Simulation summary

## PdS [P42/mmc]
GGA-PBEsol results
c44: 12.69 GPa
polycrystalline Poisson's ratio ν (Hill average): 0.418
longitudinal wave velocity of the polycrystalline aggregate: 4.775 km s⁻¹
polycrystalline shear wave velocity: 1.794 km s⁻¹
elastic-constant Debye temperature TD: 229.7 K

## SbGaSe2Te [C2/m, No. 12], 2D sheet, 2L
PBE+D3(BJ) results
electron affinity (EA): 4.7 eV

## Hg5Se2Te3(100) surface [Imm2, No. 44], 4.6-Å-thick slab
revPBE+D3 results
electron affinity (EA): 3.4 eV

## SiO2 (silicon(IV) oxide) [C2, No. 5], fluorine atom occupying an oxygen lattice site (F(O)) (site 5 of 5), 1-in-24 replacement
WC results
total spin magnetic moment of the cell: 1 μB
maximum atom-resolved spin moment: 0.286 μB

## BaSrTi2O6 (BST 50/50) [I4mm, No. 107]
HSE results
calculated band gap: 3.2 eV
experiment: Ba0.5Sr0.5TiO3 (alloy, Pm-3m): optical gap 3.2 eV (film, spin-coated at 8000 rpm on Si, annealed at 850 C, Tauc plot from reflectance)

## strontium copper arsenide (SrCu2As2) [I4/mmm, No. 139], neutral interstitial nitrogen atom (N(i)), 25-atom supercell
MS2 results
DOS within ~0.4 eV of EF: 0.331 states/eV per atom

## Zr2VN3 [P-3m1]
PET-OMat-S (machine-learned potential) results
lowest optical phonon frequency at Γ (imaginary shown as negative): 134.7 cm-1

## Al3InGa2TeSe5, 2D sheet
HSE results
remark: doubtful
electron affinity (EA): 3.6 eV

## TiSi3O8 [C2/m, No. 12], neutral titanium on the silicon site (Ti(Si)) (site 2 of 2), 36-atom supercell, elemental reference states
SevenNet-0 (machine-learned potential) results
ΔEf: -1.2 eV

## W2MoS4Se2, iron atom occupying a tungsten lattice site (Fe(W)) (next to 6 S) in a sheet, Fe doping level: 16.7%
HSE03 results
remark: doubtful: the run may have ended in a false, metastable or unconverged electronic or spin state
electron affinity (EA): 4.9 eV

## fluorite-type cobalt disilicide [Fm-3m, No. 225], neutral vacant silicon site (Va(Si)), 24-atom cell, Si-rich growth conditions
LDA results
ΔEf: 2.9 eV

## L12-ordered Fe3Pt, copper atom occupying a platinum lattice site (Cu(Pt)), 1-in-8 replacement
GGA-PBEsol results
unit-cell parameter a: 3.661 angstrom
average bond length at the dopant site (12 nearest neighbors): 2.547 angstrom
ΔV/V (per-atom volumes): -1.043 %

## Hf2SiGeO8 [Immm, No. 71]
RPBE results
remark: doubtful: it includes the strain energy of another functional's geometry
energy of mixing ΔE_mix (reference states: HfSiO4 and HfGeO4, both in space group Cmmm): 1.243 meV atom⁻¹

## lithium tantalum niobium oxide (Li2TaNbO6) [C2, No. 5]
GGA-PBE results
average electron effective mass: 1.72 m_0

## Al4C2SO [Pm, No. 6]
RPBE results
calculated band gap: 0.1 eV

## NiFe intermetallic [R-3m, No. 166], (10-10)-oriented surface, 5.7-Å-thick slab
GGA-PBE results
remark: doubtful: it includes the strain energy of another functional's geometry
γ_surf: 2.2 J/m2

## YNbO4 (yttrium orthoniobate) [P2/c, No. 13]
GGA-PBEsol results
remark: without LO-TO splitting
highest optical phonon frequency at Γ: 795 cm-1
experiment: YNbO4 (M fergusonite (monoclinic), C2/c): highest zone-centre phonon 815 cm⁻¹ (powder, Raman-active modes only, Raman spectroscopy)

## PtTe [R-3m]
LDA results
DOS within ~0.2 eV of EF: 0.484 states/eV per atom
avg. Fermi velocity vF: 8.170 10⁵ m/s

## barium strontium silicide (Ba2SrSi6) [P-3m1, No. 164], (11-20)-oriented surface, 8.0-Å-thick slab
PET-OMat-S (machine-learned potential) results
γ_surf: 0.5 J/m2

## indium gallium aluminum phosphide (InGaAlP3) [Cm, No. 8], (010)-oriented surface, 5.9-Å-thick slab
HSE06@PBE results
ionization potential (IP): 5.9 eV

## magnesium cadmium oxide (Mg3CdO4) [C2/m, No. 12], (010)-oriented surface, 7.7-Å-thick slab
GGA-PBE results
average distance from each atom to its closest neighbor: 2.076 angstrom
vertical distance between the film's topmost and bottommost nuclei: 6.448 angstrom
separation of the closest pair of atoms: 1.959 angstrom

## Al [I4/mmm]
RPBE results
V/N: 17 Å^3/atom
experiment: Al (Fm-3m): volume 16.60 Å³/atom (diffraction)

## indium gallium antimonide (InGaSb2) [P3m1, No. 156], selenium atom occupying an antimony lattice site (Se(Sb)) (site 5 of 6), 1-in-18 replacement
LDA results
unit-cell parameter a: 4.440 angstrom
unit-cell parameter c: 21.56 angstrom
average bond length at the dopant site (4 nearest neighbors): 2.678 angstrom
ΔV/V (per-atom volumes): -0.383 %

## layered hexagonal aluminium nitride
GGA-PBEsol results
calculated band gap: 3.1 eV
experiment: AlN (wurtzite, P63mc): band gap 6.2 eV (298 K)

## Mo3ReS5Te3 [Cm, No. 8]
PBE+D3(BJ) results
remark: doubtful
DOS within ~0.4 eV of EF: 0.320 states/eV per atom

## calcium magnesium oxide (Ca3MgO4) [Pm-3m, No. 221]
TPSS results
remark: doubtful: it includes the strain energy of another functional's geometry
energy of mixing ΔE_mix (reference states: CaO and MgO, both in space group Fm-3m): 107.3 meV atom⁻¹

## rocksalt potassium iodide(001) surface, 14.0-Å-thick slab
GGA-PBEsol results
electron affinity (EA): 1.7 eV
experiment: KI (Fm-3m): electron affinity 1.1 eV

## TaZrCu intermetallic [I4mm, No. 107]
PET-MAD-S 1.6 (machine-learned potential) results
remark: doubtful: it relaxed to a cell whose proportions differ from the given one's by over 8%
V/N: 18 Å^3/atom

## rocksalt zirconium(III) nitride(110) surface [Fm-3m, No. 225], 11.2-Å-thick slab
GGA-PBEsol results
average distance from each atom to its closest neighbor: 2.208 angstrom
vertical distance between the film's topmost and bottommost nuclei: 9.488 angstrom
separation of the closest pair of atoms: 2.153 angstrom

## Na2InAgH4O4 [I-42m, No. 121]
GGA-PBE results
calculated band gap: 0.6 eV

## W2Mo intermetallic [Fmmm, No. 69], (001)-oriented surface, 13.4-Å-thick slab
r²SCAN results
remark: doubtful: it includes the strain energy of another functional's geometry
γ_surf: 3.4 J/m2

## CdHgZnTe3 [Imm2], (010) surface, 4.5 Å film
GGA-PBEsol results
ionization potential (IP): 5.2 eV